r2SCAN+D3(BJ) predicts that CuZnS<sub>2</sub> [P-6m2] has a magnetic moment per atom of 0.18 μB per atom.

DFT-PBEsol predicts that Ruddlesden–Popper bilayer strontium ruthenate [I4/mmm] (-3% uniaxial strain parallel to [110]) (remark: doubtful) has a magnetic moment per atom of 0.14 μB per atom.

DFT-PBEsol gives europium(II) hydride [Pnma] ((001) plane strained biaxially by +0.75%) a magnetic moment per atom of 2.33 μB per atom.

DFT-PBEsol predicts that FePtNi [I4mm] has a magnetic moment per atom of 1.30 μB per atom.

DFT-PBE predicts that KNiP<sub>3</sub>O<sub>9</sub> [R3] ((11-20) plane strained biaxially by +1.5%) has a magnetic moment per atom of 0.14 μB per atom.

DFT-PBEsol predicts that TaCo<sub>2</sub> [Fd-3m] ((111) plane strained biaxially by -1%) has a magnetic moment per atom of 0.20 μB per atom.

DFT-PBE predicts that manganese [Im-3m] (9 GPa) (remark: doubtful) has a magnetic moment per atom of 0.72 μB per atom.

DFT (LDA) gives cobalt aluminide [Cm] a magnetic moment per atom of 0.01 μB per atom.

DFT-PBEsol predicts that NaEuZn<sub>2</sub> [P4/mmm] (remark: not the ground state) has a magnetic moment per atom of 1.78 μB per atom.

RPBE gives BaTi<sub>3</sub>O<sub>6</sub> [R32] a magnetic moment per atom of 0.20 μB per atom.

DFT-PBEsol predicts that VRu<sub>2</sub>NbO<sub>8</sub> [Pm] (using the VTa<sub>2</sub>NbO<sub>8</sub> cell parameters) has a magnetic moment per atom of 0.13 μB per atom.

DFT-PBE predicts that Fe<sub>2</sub>PdNiB<sub>2</sub> [Fmm2] (using the Fe<sub>2</sub>CoNiB<sub>2</sub> cell parameters) has a magnetic moment per atom of 0.62 μB per atom.

DFT (LDA) predicts that MnIr2Au [Pmm2] (remark: not the ground state) has a magnetic moment per atom of 0.77 μB per atom.

DFT-PBEsol predicts that a sheet of MnFeBr4 (+1% uniaxial strain in its plane, at right angles to a shortest lattice vector) has a magnetic moment per atom of 1.50 μB per atom.

When unstrained ZnCr2S4 (Fd-3m) is measured, the saturation moment per atom is 0.8571 μB (single crystal, in a saturating field, 1.5 K, pulsed-field magnetisation). DFT-r2SCAN gives thiospinel zinc thiochromite (-1.5% uniaxial strain parallel to [001]) a magnetic moment per atom of 0.86 μB per atom.

DFT-PBEsol predicts that MnCoNi<sub>2</sub> [Pmmm] (-2.4% biaxial (001) strain at constant perpendicular cell length) (remark: not the ground state) has a magnetic moment per atom of 1.21 μB per atom.

DFT-r2SCAN predicts that B2 MgDy has a magnetic moment per atom of 2.50 μB per atom.

DFT-HSE06 gives PrVO3 [Pm-3m] a magnetic moment per atom of 0.80 μB per atom.

DFT (LDA) predicts that a sheet of VSSe (remark: doubtful) has a magnetic moment per atom of 0.04 μB per atom.

RPBE gives a 2D sheet of RuCoCl<sub>6</sub> a magnetic moment per atom of 0.12 μB per atom.

DFT-PBE gives FeCu<sub>3</sub>Al<sub>2</sub> [Pnma] a magnetic moment per atom of 0.00 μB per atom.

PW91 predicts that CoPtFe [P3m1] has a magnetic moment per atom of 1.57 μB per atom.

LAK gives Sn2HfRuO6 [C2/m, no. 12] a magnetic moment per atom of 0.20 μB per atom.

DFT-PBEsol gives L12 TiCo<sub>3</sub> (remark: doubtful) a magnetic moment per atom of 0.59 μB per atom.